Simulation summary

1. Pb₅ZnS₄Se₂ [C2/m, monoclinic]: PBE (remark: doubtful) electron effective mass 0.36 electron masses
2. CdHg₃S₃Se [Amm2, orthorhombic]: LDA formation energy -0.3 eV per atom
3. Ta₅NbC₆ [P6̄, hexagonal], at the lattice parameters of Ta₅NbN₆: BLYP density of states within about 0.4 eV of the Fermi level 0.501 states/eV per atom
4. Ta₂WN₃ [R32, rhombohedral]: r2SCAN bulk modulus 373 GPa
5. Sb₂Te₂Se, two-dimensional crystal: r²SCAN+D4 calculated band gap 1.1 eV
6. GeSi₄C₄Sn [Imm2, orthorhombic], -1% biaxial strain parallel to (001): MACE-MPA-0 (machine-learned potential) energy relative to the unstrained cell 1.833 meV/atom, mean in-plane stress, positive in tension -2.279 GPa
7. ZrSiC2 [Cm]: LDA calculated band gap 0.3 eV
8. SnPb3Te4 [Pm-3m]: r2SCAN bulk modulus 43 GPa
9. AuSn₈Sb [C222, orthorhombic], -0.75% biaxial strain parallel to (010): PBEsol (remark: doubtful: the k-mesh, or the interpolation on it, may be too coarse) shortest distance from Sb to its first shell of neighbours 3.088 Å, longest distance from Sb to its first shell of neighbours 3.147 Å
10. SiGe₃ [P6̄m2, hexagonal], uniaxial [11̄00] strain of +1%: PBEsol volume 22 Å³ per atom
11. BaCa₂Bi₂ [P3̄m1, trigonal]: PET-OMat-S (machine-learned potential) elastic constant C44 19.33 GPa, Poisson's ratio (Hill average) 0.262, longitudinal speed of sound in a polycrystal 2.981 km/s, transverse speed of sound in a polycrystal 1.694 km/s, elastic Debye temperature 161.8 K
12. cubic perovskite barium ruthenate: SevenNet-0 (machine-learned potential) bulk modulus 139 GPa
13. face-centered cubic tantalum: SevenNet-0 (machine-learned potential) volume 19 Å³ per atom; vs expt.: Ta (P-421m): volume 18.41 Å³/atom (diffraction)
14. Pb2HfTiO6 [P4mm]: PBE (remark: doubtful) electron effective mass 0.94 electron masses
15. zinc-blende SiGe: HSE06 calculated smallest direct gap 2.498 eV
16. TaNiGe [Pnma]: PBE magnetic moment 0.0 μB per atom